Simulation summary

Q: What does DFT-r2SCAN give for SnZrO3 (space group Pm-3m, #221) (at 5 GPa)?
A: The Voigt–Reuss–Hill shear modulus is 84.36 GPa, the VRH-averaged elastic modulus E is 220.7 GPa, the stiffness matrix element C11 is 364.5 GPa, the stiffness matrix element C12 is 104.8 GPa and the stiffness matrix element C44 is 62.77 GPa.

Task: estimate the HSE06@PBE result for natrite (Na2CO3) (under biaxial strain of +3% in the (001) plane).
Answer: calculated minimum direct energy gap 5.929 eV

Q: What does DFT-PBE give for La2FeAlO6 (space group P4/mmm, #123)?
A: The density of states within about 0.2 eV of the Fermi energy is 0.268 states/eV per atom and the spin polarization around the Fermi energy is -56.74 %.

Q: What does PBE+D3(BJ) give for TiCl4 (space group C2/c)?
A: The εs is 7.1.

Task: estimate the GFN1-xTB (tight binding) result for NbSe2 (space group P6_3/mmc, #194) (at 1 GPa).
Answer: volume per atom 17.2 Å^3/atom
When NbSe2 (P63/mmc) at ambient pressure is measured, the volume is 21.44 Å³/atom (diffraction).

Q: What does DFT-PBEsol give for TaNbP2 (space group Imm2) (Imm2 order with 17% unlike pairs)?
A: The volume per atom is 15.5 Å^3/atom.

Q: What does DFT-r2SCAN give for HfZrTiN3 (space group P3m1, #156) (under biaxial strain of -1.6% in the (0001) plane)?
A: The calculated E_gap is 0.00 eV.

Task: estimate the DFT-PBE result for Na2LiSc3S6 (space group P2/m, #10).
Answer: volume per atom 18.6 Å^3/atom